Mn1 Nb2 V1 [Fm-3m, no. 225] by r²SCAN (remark: without LO-TO splitting) -> highest optical phonon frequency at Γ 271 cm^-1
K2Li4BiAs [Pmm2] by PBEsol -> computed E_gap 0.3 eV
Al1 In1 P2 [P3m1, no. 156] by DD-RSH-CAM -> computed Eg (direct) 2.373 eV; vs measured: Al0.5In0.5P (alloy, F-43m): smallest direct gap 2.69 eV (film, 5 K)
Zr3RuAl3Sn2 [P-62m] by PBEsol -> C33 200.1 GPa, C44 84.37 GPa, Poisson's ratio νH in the Hill approximation 0.300, polycrystalline P-wave velocity 5.254 km/s, polycrystalline shear wave velocity 2.809 km/s, Debye characteristic temperature from elastic data 349.7 K
Cu2 Hf3 Zn1 [P4/mmm, no. 123] by LAK -> D(E) averaged from about 0.2 eV below to about 0.2 eV above EF 0.482 states/eV per atom, DOS spin polarization near EF -29.65 %, largest atomic spin magnetic moment 0.514 Bohr magnetons
zincblende SiGe, +2.25% strain along [110], no Poisson relaxation by Tersoff (force field) -> lowest optical phonon frequency at Γ (imaginary shown as negative) 425.2 cm^-1
cubic Sr2Si [Fm-3m, no. 225], under biaxial strain of -1.6% in the (001) plane by HSEsol -> computed Eg (direct) 0.598 eV
Mn1 Pt8 [I4/mmm, no. 139], +2.25% [100]/[001] shear strain by PBEsol -> D(E) averaged from about 0.2 eV below to about 0.2 eV above EF 1.203 states/eV per atom, DOS spin polarization near EF 27.54 %, largest atomic spin magnetic moment 3.629 Bohr magnetons, strain energy 2.619 meV per atom, shear stress τ 2.524 GPa